DFT results

At the MVS level, Ba2CaGeTe4 (P2/m) (remark: doubtful) shows a CBM effective mass of 0.43 mₑ.
As measured, AlAsO4 (P3121) has a volume of 13.66 Å³/atom (diffraction). According to PBEsol+D3, AlAsO4 (Cmmm) has an atomic volume of 9.1 Å³/atom.
At the MACE-MPA-0 (machine-learned potential) level, TiZrTa2Si2 (I4mm) (remark: without LO-TO splitting) shows an ω_max(Γ) of 347 cm-1.
According to PET-OMat-S (machine-learned potential), Al4NP3 (Cm) has an incompressibility of 93 GPa.